DFT results

When rhombohedral Ag1 In4 La1 S8 (R3m) is calculated with r²SCAN, the orientationally averaged effective hole mass (harmonic average) is 0.853 m₀, the highest Γ-point phonon frequency of the simulation cell is 339.6 1/cm and the energy of mixing ΔE$_{mix}$ (reference states: La$_{5}$AgS$_{8}$ and In$_{5}$AgS$_{8}$, both in space group F$\bar{4}$3m) is 46.19 meV/atom.
When monoclinic Cs1 I4 K2 Rb1 (P2/m) is calculated with LDA, the formation enthalpy is -1.79 eV/atom.
When hexagonal Cu1 In1 (P6$_{3}$/mmc) (uniaxial strain ∥ [1$\bar{1}$00]: +1.5%) is calculated with r2SCAN+D3(BJ), the cell volume per atom is 18.3 Å3/atom.
We ran HSE06 on delafossite silver aluminum oxide (R$\bar{3}$m) and found that its theoretical band gap E$_{g}$ is 2.80 eV. As measured, it has a band gap of 3.2 eV (3-layer polytype, powder, diffuse reflectance).
When tetragonal Ag2 Cu1 Rb1 S2 (I4/mmm) (fixed RbNa$_{2}$CuS$_{2}$ cell) is calculated with v2-sregTM, the theoretical lowest direct bandgap is 1.020 eV.
We ran PBEsol on orthorhombic Al3 As2 In1 P2 (Amm2) (uniaxial strain ∥ [100]: +2.4%) (remark: without LO-TO splitting) and found that its top zone-centre optical mode is 394 1/cm.
When ScGa2AlN4 (P3m1) (-4.5% biaxial strain in the (0001) plane) is calculated with DD-RSH-CAM, the theoretical lowest direct bandgap is 4.276 eV.
We ran PET-OMAD-S+D3(BJ) (machine-learned potential) on triclinic Cl5 H2 In1 (P1) (fixed H$_{2}$GaCl$_{5}$ cell) and found that its frequency of the lowest Γ-point optical mode (negative values denote imaginary frequencies) is 39.08 1/cm.
We ran MACE-MPA-0 (machine-learned potential) on hexagonal Ca1 Pt1 Si2 (P6$_{3}$/mmc) and found that its frequency of the lowest Γ-point optical mode (negative values denote imaginary frequencies) is 41.42 1/cm.
We ran LDA on tetragonal Co1 Ni2 Pt1 Si2 (P4mm) (fixed PtPdNi$_{2}$Si$_{2}$ cell) and found that its electronic density of states near the Fermi level (within about 0.2 eV) is 0.626 states/eV per atom, its spin polarisation of the electronic states near the Fermi level is -17.94 % and its largest on-site spin moment is 0.161 μ_B.
We ran HSE06 on In2PAs (P3m1) and found that its theoretical lowest direct bandgap is 0.839 eV.
When tetragonal Al3 Au1 Sr1 (I4mm) is calculated with PBEsol, the electronic density of states near the Fermi level (within about 0.2 eV) is 0.378 states/eV per atom, the G$_{Hill}$ is 39.41 GPa, the E$_{VRH}$ is 100.3 GPa, the elastic stiffness coefficient c$_{11}$ is 121.4 GPa, the elastic stiffness coefficient c$_{12}$ is 31.96 GPa and the elastic stiffness coefficient c$_{13}$ is 60.62 GPa.
We ran HSE06 on tetragonal Nb1 O6 Pb2 Ti1 (P4/mmm) (+1% (001) biaxial strain) and found that its frequency of the lowest Γ-point optical mode (negative values denote imaginary frequencies) is -55.08 1/cm.
We ran HSEsol on tetragonal Al1 Ni1 Pt2 (P4/mmm) and found that its cell volume per atom is 13.3 Å3/atom.
When orthorhombic Al1 Hf5 (Cmmm) is calculated with HSE06, the electronic density of states near the Fermi level (within about 0.2 eV) is 0.778 states/eV per atom, the G$_{Hill}$ is 59.56 GPa, the E$_{VRH}$ is 150.1 GPa, the ν$_{H}$ is 0.260, the longitudinal sound velocity v$_{l}$ (polycrystalline) is 3.927 km/s and the transverse elastic wave velocity in the polycrystal is 2.237 km/s.
When cubic Ca3 Cu1 Sr1 (Pm$\bar{3}$m) is calculated with BEEF-vdW (remark: without LO-TO splitting), the top zone-centre optical mode is 192 1/cm.